Calculated properties

| Compound | Space group | System | Functional | Remark | Result | observed |
|---|---|---|---|---|---|---|
| GaSc2N3 | I4/mmm, #139 | on the lattice of Sc2InN3 | PET-OMAD-S (machine-learned potential) | - | bulk elastic modulus 135 GPa | - |
| Cr2SrF8 | C2/m, #12 | - | PBE+U | - | theoretical band gap on the k-point mesh, which may exceed the true gap (0 if below 0.1 eV) 2.73 eV | - |
| HgCd2S2Se | P3m1, #156 | at 2 GPa | Stillinger-Weber (force field) | - | volume per atom 25 Å^3/atom | - |
| CaGe2 | P-3m1, #164 | - | DFT (PBE) | - | volume per atom 24 Å^3/atom | - |
| Au2CsI3 | Cmcm, #63 | - | DFT (PBE) | - | length of lattice vector a 11.97 Å; b 15.02 Å; c lattice constant 5.686 Å; crystallographic density D_x 5.898 g/cc; mean NN distance 3.031 Å | - |
| Sn2NiPdAg4 | P-4m2, #115 | +3% shear strain between [001] and [110] | DFT (PBEsol) | doubtful | DOS at E_F 0.430 states/eV per atom | - |
| Al8Cu3Ir | C222, #21 | -3% biaxial strain in the (010) plane | DFT (PBE) | doubtful | E(ε) − E(0) 19.91 meV per atom | - |
| IrAl2 | P4/mmm | +1.5% uniaxial strain along [110], other dimensions held | DFT (PBEsol) | - | mean NN distance 2.561 Å; shortest Al nearest-neighbour distance 2.561 Å; longest center-to-vertex distance in the Al coordination polyhedron 3.056 Å | - |
| rhombohedral Al4C3 | R-3m | -3% biaxial strain in the (0001) plane | DFT (PBE) | - | ε_zz (z normal to the (0001) plane) 0.930 % | - |
| TaAsBr | - | free-standing 2D crystal | DFT (PBE) | without LO-TO splitting | maximum zone-center phonon frequency (no LO-TO splitting) 235 1/cm | - |
| Ti | Fm-3m | - | EAM (force field) | - | aggregate compressional wave velocity V_P 5.711 km/s; transverse acoustic velocity v_T in polycrystalline form 2.777 km/s; θ_D from the mean sound velocity 354.9 K | Ti (P63/mmc): transverse speed of sound 3.2 km/s (293 K); Ti (hcp, P63/mmc): longitudinal speed of sound 6260 m/s, Debye temperature 425 K (calorimetric, low-temperature limit, critically evaluated) |
| ζ′-SnAu5 | - | - | LAK | - | theoretical band-gap energy 0.0 eV | band gap 0 eV (a metal, no gap) |
| GeSe | - | free-standing 2D crystal, +0.75% uniaxial strain along a shortest lattice vector | HSE06@PBE | - | conduction band minimum below the vacuum level 3.2 eV | - |
| B2NP | P3m1 | +1% uniaxial strain along [1-100], other dimensions held | DFT (PBEsol) | - | mean NN distance 1.691 Å; shortest P nearest-neighbour distance 1.848 Å; longest center-to-vertex distance in the P coordination polyhedron 1.975 Å | - |
| CrB | Cmcm, #63 | - | r2SCAN meta-GGA | - | volume per atom 8 Å^3/atom | volume 8.55 Å³/atom (diffraction) |
| TiFe2PbO6 | R3, #146 | - | DFT (PBE) | - | maximum site-projected spin moment 3.720 Bohr magnetons | - |
| In4CdMgO8 | F-43m, #216 | - | DFT (PBE) | doubtful | directional harmonic mean hole mass ⟨1/m_h*⟩⁻¹ 8.563 m₀ | - |
| Ga8TaTi4Sc | C2/m, #12 | -2% uniaxial strain along [001] | PET-MAD-S 1.6 (machine-learned potential) | - | E(ε) − E(0) 3.112 meV per atom; longitudinal stress in uniaxial tension (+) or compression (−) -3.076 GPa | - |
| TiPbO3 | Amm2, #38 | -1% biaxial strain in the (100) plane | MACE-MPA-0 (machine-learned potential) | - | volume per atom 13 Å^3/atom | unstrained TiPbO3 (P4mm): volume 12.67 Å³/atom (158 K, diffraction) |
| Al5BN6 | P3m1, #156 | - | DFT (PBEsol) | - | directional harmonic mean hole mass ⟨1/m_h*⟩⁻¹ 0.837 m₀ | - |
| Ga4Al2N5P | P3m1 | +1.2% biaxial strain in the (0001) plane | PET-OMAD-S (machine-learned potential) | - | E(ε) − E(0) 3.489 meV per atom; mean in-plane stress (negative in compression) 3.748 GPa | - |
| YInCs2Br6 | Fm-3m, #225 | on the lattice of Cs2NaYBr6 | HSE03 | - | theoretical band-gap energy 2.5 eV | - |
| double perovskite AgCs2AsCl6 | Fm-3m, #225 | - | DFT (PBE) | without LO-TO splitting | maximum zone-center phonon frequency (no LO-TO splitting) 249 1/cm | - |
| Zn2SnGeO6 | R3 | - | PET-MAD-S 1.6 (machine-learned potential) | - | volume per atom 11 Å^3/atom | - |
| Rb2BrI | P4/mmm, #123 | - | DFT-LDA | - | bulk elastic modulus 24 GPa | - |
| Au3CuBi4 | P2/m | on the lattice of Au3CuSn4 | DFT-LDA | - | density of states N(E) averaged over approximately E_F ± 0.2 eV 0.372 states/eV per atom | - |
| Al4Ag12PtGd6 | Im-3m, #229 | - | PBE+U | - | magnetization M 2.0 μ_B/atom | - |
| MgZnGe2O6 | R3 | - | r2SCAN meta-GGA | - | directional harmonic mean hole mass ⟨1/m_h*⟩⁻¹ 2.086 m₀ | - |
| In4PAs2Sb | P3m1, #156 | P3m1 order with 10% unlike pairs | AM05 | doubtful: it includes the strain energy of another functional's geometry | energy per atom referenced to the P3m1-ordered phase with 20% unlike pairs -0.093 meV per atom | - |
| alpha-Ga2O3 | - | -1% uniaxial strain along [0001] | r2SCAN meta-GGA | - | electron effective mass 0.25 m₀ | Ga2O3 (alpha (corundum, rhombohedral), R-3c): electron mass 0.297 m_e (film, in the basal plane, infrared ellipsometry) |
| Co3Y3As4 | I-43d, #220 | - | DFT (PBE) | - | ΔH_f -0.8 eV/atom | - |
| Al7GaAs8 | Pm | - | PBE+D4 | - | volume per atom 23 Å^3/atom | - |